Benchmark for PdC10N2H10Cl2 (P-1)

### Volume
| source | value | notes |
|---|---|---|
| r²SCAN+rVV10 | 10.86 Å³/atom | calculated |
| measured | 11.40 Å³/atom | 150 K, diffraction |